Simulation summary

- Bi1 Hf2 Li1 O6 in I-42m, No. 121: DFT-PBEsol (remark: doubtful) harmonic average of the effective mass of holes over crystal directions 1.341 m_e
- LiBiO3 in R-3c: WC (remark: doubtful) harmonic average of the effective mass of holes over crystal directions 2.663 m_e
- Cd3 Mg3 S8 Zn2 in C2/m, No. 12, under 6 GPa: vdW-DF-cx harmonic average of the effective mass of holes over crystal directions 0.511 m_e
- ordered Na2S0.5Se0.5 in Amm2, No. 38: PW91 harmonic average of the effective mass of holes over crystal directions 0.491 m_e
- Mg1 O4 Sn1 Zn2 in Cm, No. 8, ε_[001] = +1.5%, uniaxial: rev-vdW-DF2 harmonic average of the effective mass of holes over crystal directions 1.357 m_e, energy difference ΔE with respect to the unstrained lattice 0.513 meV per atom, longitudinal stress in uniaxial tension (+) or compression (−) 1.077 GPa
- carbon dioxide (CO2) in Fddd, No. 70: DFT-PBEsol harmonic average of the effective mass of holes over crystal directions 1.206 m_e
- Cs1 Pt2 Te3 in R-3m, No. 166: DFT-r2SCAN harmonic average of the effective mass of holes over crystal directions 0.789 m_e
- In2GaAlN4 in Pm, -1% uniaxial strain along [010]: GLLB-SC harmonic average of the effective mass of holes over crystal directions 0.446 m_e
- ordered Cd0.5Zn0.5Se in P3m1, No. 156, under 6 GPa: DFT-PBE harmonic average of the effective mass of holes over crystal directions 0.241 m_e
- Si2GeN4 in P21/m, -2% uniaxial strain along [010]: DFT-PBE (remark: doubtful) harmonic average of the effective mass of holes over crystal directions 1.165 m_e
- Ge1 S1 Sb2 Te3, two-dimensional structure, uniaxially strained in-plane by +3%, normal to a shortest lattice vector, remaining dimensions unchanged: GLLB-SC (remark: doubtful: the k-points may have missed a band edge, or a crossing of bands) harmonic average of the effective mass of holes over crystal directions 0.357 m_e
- 3R-molybdenum diselenide, biaxial ε∥ = +1.5%, (0001) plane: GFN1-xTB (tight binding) (remark: doubtful: it relaxed to a cell whose proportions differ from the given one's by over 8%) harmonic average of the effective mass of holes over crystal directions 1.049 m_e, energy difference ΔE with respect to the unstrained lattice 4.350 meV per atom, mean in-plane stress σ∥ (positive = tensile) 2.242 GPa; vs lab value: MoSe2 (P63/mmc): hole mass = 0.6 m_e (monolayer, 80 K, micro-ARPES)